Simulation summary

When orthorhombic MgBe₂Se₃ (space group Cmc2₁) is calculated with r²SCAN+rVV10, the formation energy is -1.05 eV atom⁻¹.
When hexagonal zinc telluride (space group P6₃/mmc) is calculated with PBE, the formation energy is -0.26 eV atom⁻¹. When ZnTe (F-43m) is measured, the formation enthalpy is -119 kJ/mol, or -0.618 eV per atom (at 298 K).
We ran r²SCAN on trigonal TiVBe₄ (space group P-3m1) and found that its formation energy is -0.24 eV atom⁻¹.
We ran r²SCAN on orthorhombic KBiHfS₄ (space group Pmma) and found that its formation energy is -1.31 eV atom⁻¹.
We ran r²SCAN+rVV10 on NaCuMnTe2 (space group P3m1) and found that its formation energy is -0.59 eV atom⁻¹.
We ran HSE06 on tetragonal caesium tetrachloromercurate (space group I4/mmm) and found that its formation energy is -1.55 eV atom⁻¹.
When 3R-Ta2CS2 (space group R-3m) is calculated with r²SCAN+D3, the formation energy is -1.07 eV atom⁻¹.
We ran r²SCAN on RbKCu2F6 (space group P4/m) and found that its formation energy is -2.38 eV atom⁻¹.
We ran r²SCAN+rVV10 on trigonal ZrTi₂S₆ (space group P-31m) and found that its formation energy is -1.59 eV atom⁻¹.
We ran r²SCAN on W2Ni3B (space group P63/mmc) (no spin) and found that its formation energy is -0.01 eV atom⁻¹.
When GdAu6Si2 (space group I4/mmm) is calculated with PBE, the formation energy is -0.36 eV atom⁻¹.
When MgMnS2 (space group Pmma) is calculated with r²SCAN+rVV10, the formation energy is -1.37 eV atom⁻¹.
We ran r²SCAN+rVV10 on orthorhombic Ba₃GeSe (space group Cmcm) and found that its formation energy is -1.24 eV atom⁻¹.
We ran r²SCAN+rVV10 on tetragonal mercury monoxide (space group I4/mmm) and found that its formation energy is -0.32 eV atom⁻¹. As measured, HgO (yellow, orthorhombic, Pnma) has a formation enthalpy of -0.4707 eV/atom (298 K).
We ran PBE on LaSeI (space group Pmmn) and found that its formation energy is -1.82 eV atom⁻¹.
We ran r²SCAN on tetragonal CaV₂As₂ (space group I4/mmm) and found that its formation energy is -0.79 eV atom⁻¹.
When tetragonal LiBeP (space group P4/nmm) is calculated with LAK, the formation energy is -0.62 eV atom⁻¹.
When tetragonal lithium chloride (space group P4₂/mnm) is calculated with r²SCAN, the formation energy is -2.06 eV atom⁻¹. As measured, LiCl (Fm-3m) has a formation enthalpy of -2.117 eV/atom (298 K).
When NaMo6Se2S6 (space group R-3) is calculated with r²SCAN, the formation energy is -0.83 eV atom⁻¹.
When hexagonal LuMg₃ (space group P6₃/mmc) is calculated with r²SCAN, the formation energy is -0.03 eV atom⁻¹.
We ran r²SCAN+rVV10 on orthorhombic LaAcCl₆ (space group Pmma) and found that its formation energy is -2.88 eV atom⁻¹.
When tetragonal Si₂(CN₂)N₂ (space group P4₂/m) is calculated with r²SCAN, the formation energy is -0.69 eV atom⁻¹.
We ran PBE on monoclinic trisodium hexafluoroferrate and found that its formation energy is -2.57 eV atom⁻¹.
When mohite (dicopper tin trisulfide) is calculated with r²SCAN+rVV10, the formation energy is -0.43 eV atom⁻¹. As measured, Cu2SnS3 (Cc) has a formation enthalpy of -263.8 kJ/mol (powder, measured enthalpy of 2CuS + SnS reaction).
When Cu2PdBr6 (space group P-3) is calculated with r²SCAN, the formation energy is -0.38 eV atom⁻¹.
We ran r²SCAN+rVV10 on triclinic Y(OH)₂F (space group P-1) and found that its formation energy is -2.66 eV atom⁻¹.
We ran r²SCAN on orthorhombic RaBaPo₂ (space group Amm2) and found that its formation energy is -1.72 eV atom⁻¹.
When tetragonal Mn₄FeIr₅ (space group P4/m) is calculated with r²SCAN, the formation energy is -0.39 eV atom⁻¹.
We ran HSE06+D3 on Tl2AgCuF6 (space group Fm-3m) and found that its formation energy is -1.59 eV atom⁻¹.
We ran r²SCAN+D4 on trigonal Mo₃SbTe₅ (space group P-3m1) and found that its formation energy is 0.14 eV atom⁻¹.
We ran r²SCAN on monoclinic MnFeSiN₃ (space group Cc) and found that its formation energy is -0.72 eV atom⁻¹.
We ran r²SCAN+D3 on tetragonal Na₂LiVO₄ (space group I-42m) and found that its formation energy is -2.38 eV atom⁻¹.